Calculated properties

Zn2SiO4 phase II, at 3 GPa
functional: DFT (PBEsol)
remark: without LO-TO splitting
highest phonon wavenumber at q = 0 (without LO–TO splitting): 922 cm⁻¹

CsErS2 [R-3m], -1.2% biaxial strain in the (0001) plane
functional: PET-OMat-S (machine-learned potential)
remark: without LO-TO splitting
highest phonon wavenumber at q = 0 (without LO–TO splitting): 272 cm⁻¹

SnCdS2 (tin cadmium sulfide) [R-3m, no. 166], on the lattice of SnHgS2
functional: DFT-LDA
remark: doubtful: it relaxed to a cell whose proportions differ from the given one's by over 8%; without LO-TO splitting
highest phonon wavenumber at q = 0 (without LO–TO splitting): 311 cm⁻¹

BaSrCa2P2O [I4mm, no. 107], +0.5% uniaxial strain along [001]
functional: hybrid DFT (HSE06)
remark: without LO-TO splitting
highest phonon wavenumber at q = 0 (without LO–TO splitting): 382 cm⁻¹

Ga2SeSTe [Cc]
functional: HISS
remark: without LO-TO splitting
highest phonon wavenumber at q = 0 (without LO–TO splitting): 373 cm⁻¹

black orthorhombic CsPbI3, -0.8% uniaxial strain along [100]
functional: hybrid DFT (HSE06)
remark: without LO-TO splitting
highest phonon wavenumber at q = 0 (without LO–TO splitting): 115 cm⁻¹

Be4Te3O [P-43m, no. 215]
functional: DFT (PBEsol)
remark: without LO-TO splitting
highest phonon wavenumber at q = 0 (without LO–TO splitting): 562 cm⁻¹

NbZrC (niobium zirconium carbide) [P3m1, no. 156]
functional: PET-MAD-S 1.6 (machine-learned potential)
remark: without LO-TO splitting
highest phonon wavenumber at q = 0 (without LO–TO splitting): 542 cm⁻¹

Ca3BSbO3 [P63/mmc]
functional: DFT (r2SCAN)
remark: without LO-TO splitting
highest phonon wavenumber at q = 0 (without LO–TO splitting): 1274 cm⁻¹

TiV3C4 (titanium vanadium carbide) [Pmm2, no. 25]
functional: DFT (PBEsol)
remark: without LO-TO splitting
highest phonon wavenumber at q = 0 (without LO–TO splitting): 709 cm⁻¹

beta-Bi2Ti4O11, -1% uniaxial strain along [010]
functional: PET-OMAD-S (machine-learned potential)
remark: without LO-TO splitting
highest phonon wavenumber at q = 0 (without LO–TO splitting): 862 cm⁻¹

LiBSe2 [I-42d, no. 122]
functional: SOGGA11
remark: without LO-TO splitting
highest phonon wavenumber at q = 0 (without LO–TO splitting): 615 cm⁻¹

W2InGaO8 (tungsten indium gallium oxide) [Imm2, no. 44]
functional: DFT (r2SCAN)
remark: without LO-TO splitting
highest phonon wavenumber at q = 0 (without LO–TO splitting): 771 cm⁻¹

BeCdSeTe [Pmm2]
functional: HISS
remark: without LO-TO splitting
highest phonon wavenumber at q = 0 (without LO–TO splitting): 477 cm⁻¹

SrIr2As2 (strontium iridium arsenide) [I4/mmm, no. 139]
functional: SevenNet-0 (machine-learned potential)
remark: without LO-TO splitting
highest phonon wavenumber at q = 0 (without LO–TO splitting): 220 cm⁻¹

Zr2AlSiGe [Imm2, no. 44]
functional: hybrid DFT (HSE06)
remark: without LO-TO splitting
highest phonon wavenumber at q = 0 (without LO–TO splitting): 418 cm⁻¹

CaPtAs2O8 [C2/m], +2% biaxial strain in the (001) plane, other dimensions held
functional: DFT (PBEsol)
remark: without LO-TO splitting
highest phonon wavenumber at q = 0 (without LO–TO splitting): 906 cm⁻¹

anhydrite (CaSO4) [Cmcm], -1.6% uniaxial strain along [100]
functional: DFT (PBEsol)
remark: without LO-TO splitting
highest phonon wavenumber at q = 0 (without LO–TO splitting): 1130 cm⁻¹
experimental value: unstrained CaSO4 (Cmcm): highest zone-centre phonon = 1160 cm⁻¹ (Raman)

CdLa2SiO6 [R-3, no. 148]
functional: DFT (PBEsol)
remark: without LO-TO splitting
highest phonon wavenumber at q = 0 (without LO–TO splitting): 713 cm⁻¹

SrGaP (strontium gallium phosphide) [P4/nmm, no. 129]
functional: DFT (PBEsol)
remark: without LO-TO splitting
highest phonon wavenumber at q = 0 (without LO–TO splitting): 361 cm⁻¹

Rb2Cu2OSe [Amm2, no. 38]
functional: MACE-MPA-0 (machine-learned potential)
remark: without LO-TO splitting
highest phonon wavenumber at q = 0 (without LO–TO splitting): 572 cm⁻¹

Cd4Zn4S5Se3 [P3m1]
functional: PET-MAD-S 1.6 (machine-learned potential)
remark: without LO-TO splitting
highest phonon wavenumber at q = 0 (without LO–TO splitting): 336 cm⁻¹

Mg2Cd3S3Se2 [R3m, no. 160]
functional: DFT (r2SCAN)
remark: without LO-TO splitting
highest phonon wavenumber at q = 0 (without LO–TO splitting): 363 cm⁻¹

Rh2CuIn3 intermetallic [Cmmm, no. 65]
functional: DFT (PBEsol)
remark: without LO-TO splitting
highest phonon wavenumber at q = 0 (without LO–TO splitting): 201 cm⁻¹